Computed values

We ran GGA-PBEsol on tetragonal SrTiO3 in I4/mcm and found that its enthalpy of formation is -3.26 eV atom⁻¹. Measurements on SrTiO3 (Pm-3m) find a formation enthalpy of -1672.4 kJ/mol (298 K).

We ran HSE on Sr₂CN₂F₂ in P3̄m1 (uniaxially strained by +0.5% along [11̄00]) and found that its atomic volume is 17.0 Å³ per atom.

We ran GGA-PBEsol on BaAg₂Sn₃ in P6/mmm and found that its B0 is 56 GPa.

We ran TPSS on MgCdTe2 in I-42d (remark: doubtful: it includes the strain energy of another functional's geometry) and found that its enthalpy of formation is -0.66 eV atom⁻¹.

When Fr2Li2Hg2Te3Se in C2 is calculated with HSE (remark: doubtful: it includes the strain energy of another functional's geometry), the FrLiHgSe₂–FrLiHgTe₂ mixing energy (I4̄m2 endmembers as reference) is 5.355 meV atom⁻¹.

We ran DFT-LDA on Ti3InN in Pm-3m (+1.5% uniaxial strain along [001]) (remark: without LO-TO splitting) and found that its maximum zone-center phonon frequency (no LO-TO splitting) is 638 cm-1.

We ran r²SCAN on SrCuSn in P63/mmc and found that its atomic volume is 27.2 Å³ per atom.

We ran r²SCAN on CdO in P6₃mc and found that its unit-cell parameter a is 3.608 Å, its c-axis lattice parameter is 11.57 Å, its mass per unit volume is 6.540 g/cm³ and its avg. NN distance rNN is 2.194 Å. When CdO (rock-salt, Fm-3m) is measured, the density is 8.15 g/cm³.

When In₂Te₅ in I4/m ((001) in-plane biaxial strain of -4.5%, no out-of-plane cell relaxation) is calculated with GGA-PBEsol (remark: doubtful), the static dielectric constant κ is 30.9.

When ordered Zn₀.₂₅Hg₀.₇₅Se₀.₂₅Te₀.₇₅ in R3m is calculated with GGA-PBEsol, the enthalpy of formation is -0.21 eV atom⁻¹.

We ran GGA-PBEsol on SrO₂ in Immm (pressure: 5 GPa) (remark: without LO-TO splitting) and found that its maximum zone-center phonon frequency (no LO-TO splitting) is 914 cm-1. Experimentally, SrO2 (I4/mmm) at ambient pressure has a highest zone-centre phonon of 865 cm⁻¹ (powder, Raman).

When Ag₂InBS₄ in I4̄ (using the Ag₂GaBS₄ cell parameters) is calculated with evGW0@PBEsol, the theoretical energy gap is 2.21 eV.